Calculated properties

Compound	Space group	Case	Functional	Remark	Highest optical phonon frequency at Γ [cm⁻¹]	measured
MoVIr2	P4/mmm, no. 123	-	PET-OMat-S (machine-learned potential)	without LO-TO splitting	277	-
delafossite copper indium oxide	-	+0.5% uniaxial strain parallel to [0001]	r2SCAN meta-GGA	without LO-TO splitting	663	unstrained CuInO2 (3-layer polytype, R-3m): highest zone-centre phonon 678 cm⁻¹ (powder, Raman)
SrThF6	Fm-3m, no. 225	-	r2SCAN meta-GGA	without LO-TO splitting	560	-
ZnPd2Cu	Fm-3m, no. 225	biaxially strained by -1.6% in the (110) plane	HSE06 hybrid DFT	without LO-TO splitting	229	-
Pt7Ag	Fm-3m, no. 225	-	N12	without LO-TO splitting	211	-
Zr2N2O	C2/m	-	PBEsol0	without LO-TO splitting	711	-
Mg2Sn2Se3Te	Cm, no. 8	-	GGA-PBEsol	without LO-TO splitting	235	-
shandite-type Ni3In2Se2	-	biaxially strained by -2.25% in the (11-20) plane, cell otherwise fixed	PET-OMAD-S (machine-learned potential)	without LO-TO splitting	352	-
MgIn2SeS3	P1	-	r2SCAN meta-GGA	without LO-TO splitting	344	-
Cu2CdSnSe2Te2	Fmm2	-	GGA-PBEsol	without LO-TO splitting	204	-
MgCd3SeTe3	Pmm2, no. 25	-	r2SCAN meta-GGA	without LO-TO splitting	266	-
LaAl2Si2	P-3m1, no. 164	biaxially strained by +1% in the (0001) plane	r2SCAN meta-GGA	without LO-TO splitting	355	-
YScAg4	C2/m	-	r2SCAN meta-GGA	without LO-TO splitting	220	-
Hf2GaC	R-3m, no. 166	-	PET-OMat-S (machine-learned potential)	without LO-TO splitting	587	-
cobalt monosilicide	Pnma, no. 62	biaxially strained by +2.4% in the (001) plane	MACE-MPA-0 (machine-learned potential)	without LO-TO splitting	362	unstrained CoSi (B20 cubic, P213): highest zone-centre phonon 423.4 cm⁻¹ (single crystal, 40 K, inelastic neutron scattering)
IrGaGe	F-43m, no. 216	-	HSE06 hybrid DFT	without LO-TO splitting	179	-
Al3B3As4Sb2	P3m1, no. 156	biaxially strained by +0.75% in the (0001) plane	r2SCAN meta-GGA	without LO-TO splitting	617	-
Pd2AuZn3	P4/mmm, no. 123	-	r2SCAN meta-GGA	without LO-TO splitting	198	-
Bi4SeTe5	R-3m	+1.6% uniaxial strain along [1-100], other dimensions held	GFN1-xTB (tight binding)	without LO-TO splitting	210	-
AgHg2InSe2S2	Cm, no. 8	-	PET-MAD-S 1.6 (machine-learned potential)	without LO-TO splitting	277	-
TaPd	P4/nmm	+3% biaxial strain in the (001) plane, other dimensions held	GGA-PBEsol	without LO-TO splitting	175	-
gold(II) fluoride	Cmce, no. 64	+2% uniaxial strain parallel to [001]	HSE06+D3(BJ)	without LO-TO splitting	513	-
α-germanium(II) telluride	-	+1.5% [0001]/[1-100] shear strain	r2SCAN meta-GGA	without LO-TO splitting	158	unstrained GeTe (rhombohedral, R3m): highest zone-centre phonon 122 cm⁻¹ (A1 mode, Raman)
In2CoNiSb2	R3m, no. 160	-	PET-OMat-S (machine-learned potential)	without LO-TO splitting	187	-
AuBiS2	R-3m, no. 166	biaxially strained by +1.5% in the (0001) plane, cell otherwise fixed	GGA-PBEsol	without LO-TO splitting	383	-
Ca2Ag8ZnHg	P-6m2, no. 187	-	PET-MAD-S 1.6 (machine-learned potential)	without LO-TO splitting	223	-
NiCoO2	R-3m, no. 166	biaxially strained by +3.6% in the (0001) plane	r2SCAN meta-GGA	without LO-TO splitting	742	-
Ba2Pd2SiGe5	Amm2, no. 38	-	r2SCAN meta-GGA	without LO-TO splitting	269	-
Pt4Se3S5	P3m1	-	r2SCAN+D3(BJ)	without LO-TO splitting	340	-
TiSTe	P-3m1, no. 164	biaxially strained by -4.5% in the (0001) plane	DFT-LDA	without LO-TO splitting	411	-
Zr4PdPt	P4/mmm, no. 123	-	EAM (force field)	without LO-TO splitting	185	-
FrCdCl3	Pm-3m, no. 221	-	SG4	without LO-TO splitting	220	-